Computed values

C5 Ta1 Ti4 (space group R-3m) / PET-MAD-S 1.6 (machine-learned potential) / Voigt–Reuss–Hill shear modulus 174.2 GPa / VRH Young's modulus 421.4 GPa / C11 467.2 GPa / C12 121.9 GPa / C13 138.0 GPa / C33 444.2 GPa
(010)-oriented Hg3 S2 Se1 surface (space group Cm), thickness t = 12.6 Å / HSE06 / electron affinity 4.78 eV
Cd4 S3 Se1 (space group P-43m), neutral vacant Se site, supercell of 32 atoms / HSE06@PBE / computed width of the largest electronic gap close to EF 1.994 eV / computed HOMO-LUMO gap 1.994 eV
O2 Pb1 Sn1 (space group I-4m2), 2D sheet, 2 ML / r²SCAN+rVV10 / computed electronic band gap 1.53 eV
(111)-oriented fcc Co surface, thickness t = 4.1 Å / PBE / electronic DOS in a window of about ±0.2 eV centered on the Fermi energy 0.810 states/eV per atom / spin polarization near the Fermi level -60.98 % / maximum site-projected spin moment 1.695 Bohr magnetons
C1 Hf1 O1 Ti1 (space group R3m) / PBE / electronic DOS in a window of about ±0.4 eV centered on the Fermi energy 0.369 states/eV per atom
C1 Ge7 Si8 (space group P1), neutral vacant Si site (site 3 of 4), supercell of 32 atoms / r2SCAN / computed width of the largest electronic gap close to EF 0.243 eV / computed HOMO-LUMO gap 0.000 eV
Cl1 Cu1 Te2 (space group P2_1/c), 2D sheet, 2 ML / PBE+D3(BJ) / cleavage energy 0.46 J/m²
Ba2 La1 Nb1 O6 (space group C2/m) / PET-OMAD-S (machine-learned potential) / cell volume per atom 16.1 Å3/atom; vs measured: volume = 16.10 Å³/atom (diffraction)
Bi1 Sb1 Sn1 Te4 (space group P2_1/m) / HSE06@PBE (remark: doubtful: the step to a band edge, which was taken from another method's bands, may not hold here) / computed smallest direct gap 0.518 eV
(11-20)-oriented C1 Si3 surface (space group P3m1), thickness t = 6.8 Å / PBE+D3(BJ) / computed electronic band gap 0.19 eV
HfGeSi4N8 (space group Pm) / MACE-MPA-0 (machine-learned potential) (remark: doubtful: the cell and its end members may not have kept one structure) / formation energy referenced to the Pm phases of GeSi2N4 and HfSi2N4 16.27 meV/atom
(11-20)-oriented B2 N1 P1 surface (space group R3m), thickness t = 8.7 Å / PBE / surface energy σ 0.39 J/m²
TiW (space group Cmmm), (010) surface, 9.1 Å film / PBEsol / vacuum work function 4.21 eV
O4 Ti1 Zr1 (space group P2_1), Bi atom occupying a Ti lattice site, sublattice concentration 1/4 / PBE (remark: doubtful) / M_tot per cell 0.315 Bohr magnetons / maximum site-projected spin moment 0.051 Bohr magnetons
In2AlGaP2As2 (space group Fmm2) / r2SCAN / B0 71 GPa
CuAu-ordered Ga2AsP / PBE+D3(BJ) / Voigt–Reuss–Hill shear modulus 45.65 GPa / VRH Young's modulus 114.5 GPa / maximum phonon frequency at Γ (simulation cell) 353.9 cm⁻¹ / formation energy referenced to the F-43m phases of GaAs and GaP 7.471 meV/atom / isotropic Poisson ratio (VRH) 0.254 / isotropic aggregate VP 5.448 km s⁻¹
(001)-oriented Ni5 Pd1 surface (space group P2/m), thickness t = 6.1 Å / vdW-DF-cx / magnetic moment per atom 0.65 μB per atom
Hf3 La4 O14 Ti1 (space group R-3m) / PBEsol / effective mass of electrons 2.22 m0
Al3 Ga1 O6 (space group R3), neutral vacant Ga site, 40-atom supercell, referenced to the pure elements / PBEsol+D3 (remark: doubtful: it includes the strain energy of another functional's geometry) / ΔEf 9.36 eV
ZnSiO3 (space group C2/m), (100) surface, 17.8 Å film / HSE06@PBE / computed smallest direct gap 3.106 eV
ZrCoH3 (space group Cmcm), (010) surface, 15.4 Å film / PBEsol / surface energy σ 2.53 J/m²
(11-20)-oriented w-BN surface (space group P6_3mc), thickness t = 10.2 Å / PBE / mean nearest-neighbour distance 1.517 angstrom / film thickness measured between the outermost atomic centers 8.859 angstrom / shortest nearest-neighbor distance 1.418 angstrom
Cu2ScN2I (space group I-4m2) / PBE / cell volume per atom 14.7 Å3/atom